DFT results

PBE gives a neutral O interstitial defect in NaH (I4/mmm) (biaxially strained by +1% in the (001) plane, cell of 32 atoms) a largest host-atom relaxation distance of 0.991 Å.
vdW-DF-cx predicts that a sheet of Hf3S5Se (Cm) (1 layer) (remark: doubtful) has an ionization potential of 6.1 eV.
HSE06 predicts that TiSc2SiO7 (Cm) has a calculated lowest direct bandgap of 5.958 eV.
PBE predicts that a nanosheet of Sc3BiSe2Te3S (remark: doubtful) has an electron affinity χ of 5.0 eV.
PBEsol predicts that SnSi2CGe2 (I-4m2) has a cell length a of 3.694 Å, a c-axis lattice parameter of 16.64 Å, a mass per unit volume of 4.856 g/cm^3, a mean NN distance of 2.245 Å and a shortest interatomic distance of 2.069 Å.
PBEsol gives the (110) surface of TiVSi4 (F222) (6.0 Å film) a DOS near E_F (about ±0.2 eV) of 0.839 states/eV per atom.
SCAN predicts that a neutral W monovacancy in Al6WTi (P4/mmm) (cell size N_atoms = 32) has a DOS near E_F (about ±0.4 eV) of 0.259 states/eV per atom.
TPSS gives the (110) surface of Pb2TeS (P4/mmm) (9.5 Å film) an ionization potential of 4.4 eV.
r2SCAN gives Cl substituting for O (site 5 of 5) in Ag2Nb4O11 (R3c) (1 in 22) a calculated maximum gap around the Fermi energy of 2.333 eV and a calculated ε(lowest unoccupied) − ε(highest occupied) of 0.000 eV. When undoped Ag2Nb4O11 (R3c) is measured, the band gap is 3.1 eV.
LDA gives Al9NbTa2 (C2/m) a formation energy of -0.4 eV per atom.
r2SCAN predicts that the (110) surface of NbO (Pm-3m) (7.9 Å film) has a DOS near E_F (about ±0.2 eV) of 0.653 states/eV per atom.
PBE+D4 predicts that a neutral Bi monovacancy (site 2 of 6) in Bi3Te2Se (P3m1) (supercell size: 36 atoms, reference: pure elements) (remark: doubtful: it includes the strain energy of another functional's geometry) has a defect formation enthalpy ΔH_f of 1.8 eV.
SevenNet-0 (machine-learned potential) predicts that a neutral F interstitial defect in Ge3N4 (I-43d) (Ge-rich limit, 28-atom supercell) has a defect formation enthalpy ΔH_f of 1.3 eV.
HSE06 gives a neutral Mo vacancy (site 2 of 4) in Mo4S3Se4Te (P3m1) (48-atom cell) a largest atomic spin magnetic moment of 0.243 μ_B.
MS2 gives a neutral Li monovacancy in α-Li2O (Li-rich limit, 48-atom supercell) (remark: doubtful: it includes the strain energy of another functional's geometry) a defect formation enthalpy ΔH_f of 3.7 eV.
PET-OMat-S (machine-learned potential) predicts that Al3NiPd (P3m1) has an atomic volume of 15 Å^3/atom.
MEAM (force field) gives the (110) surface of B2 AlPd (Pm-3m) (6.5 Å film) a surface formation energy of 1.5 J m⁻².
revPBE predicts that a nanosheet of Mo2W2Se3STe4 (remark: doubtful) has an ionization potential of 5.4 eV.
PBEsol gives a neutral N monovacancy (site 1 of 2) in AlScN2 (Pna21) (cell size N_atoms = 32) a calculated maximum gap around the Fermi energy of 1.542 eV and a calculated ε(lowest unoccupied) − ε(highest occupied) of 0.049 eV.
PET-OMAD-S+D3(BJ) (machine-learned potential) gives As at the Te position (site 4 of 4) in Sb6S2Se3Te4 (P1) (1 out of 8) an energy of substitution of 0.3 eV.
PBE predicts that a neutral Cu interstitial defect in NbYO4 (P21) (cell size N_atoms = 24) has a net spin magnetic moment per cell of 1 μ_B and a largest atomic spin magnetic moment of 0.307 μ_B.
PBE predicts that the (100) surface of orthorhombic Bi2Se3 (Pnma) (5.8 Å film) has a mean NN distance of 2.767 Å, an extent of the slab's atomic coordinates along the surface normal of 5.531 Å and a shortest interatomic distance of 2.689 Å.
PBE gives the (10-10) surface of wurtzite ZnO (P63mc) (5.7 Å film) an ionization potential of 5.8 eV. When the (10-10) surface of ZnO (P63mc) is measured, the ionisation energy is 7.82 eV ((10-10) face).
revTPSS gives Pd at the Ge position in SiGeO4 (Cmmm) (1 out of 4) (remark: doubtful: it includes the strain energy of another functional's geometry) an energy of substitution of 4.5 eV.
PBE gives a neutral Cu monovacancy in AlGaCu2O4 (P-3m1) (cell size N_atoms = 32) a largest atomic spin magnetic moment of 0.141 μ_B.
PBEsol gives a neutral Hf monovacancy in HfGeO4 (I41/a) (supercell size: 24 atoms, reference: pure elements) a defect formation enthalpy ΔH_f of 17.1 eV.
PBEsol gives a (010)-oriented SnInAg2 surface (P21/m) (9.8 Å thick layer) a vacuum work function of 4.2 eV.
r2SCAN gives a (111)-oriented Ga3Ti surface (Pm-3m) (6.8 Å thick layer) a vacuum work function of 4.5 eV.
BLYP gives a (11-20)-oriented NbTaC2 surface (P-6m2) (7.4 Å thick layer) (remark: doubtful: it includes the strain energy of another functional's geometry) a surface formation energy of 2.0 J m⁻².
r²SCAN+D3(BJ) gives ZrHfS3Te (Cm) (remark: doubtful: the gap is so narrow that the bands may be crossed or inverted) a calculated lowest direct bandgap of 0.161 eV.
PBEsol gives a neutral Mn monovacancy in Mn3Ge (Pm-3m) (Mn-rich limit, 32-atom supercell) a defect formation enthalpy ΔH_f of 1.6 eV.
PBE+D3(BJ) predicts that Bi at the Mo position in MoTiSe4 (P-6m2) (1 out of 4) has a DOS near E_F (about ±0.4 eV) of 0.565 states/eV per atom.